hexagonal MgAl2B6 (P6/mmm, #191) by r2SCAN => formation energy from the elements -0.1 eV/atom
monoclinic BaS2 (C2/c, #15) by HSE06@PBE => calculated largest eigenvalue gap in the neighborhood of the Fermi level 2.724 eV, calculated HOMO-LUMO gap 2.724 eV [lab value: BaS2 (C2/c): optical gap = 2.7 eV (give or take 0.1, taken as an indirect gap, at room temperature, from a Tauc plot of transmittance, on a polycrystalline film)]
Hg2Zn3Se3Te2 (Cm), (010) surface, 6.3 Å film by N12-SX => calculated energy gap 2.1 eV
monoclinic IrPd3Ni4Si8 (Cm, #8), neutral interstitial H (H_i), 32-atom cell, μ_i = μ_i(pure element) by r2SCAN+rVV10 => defect formation energy 0.9 eV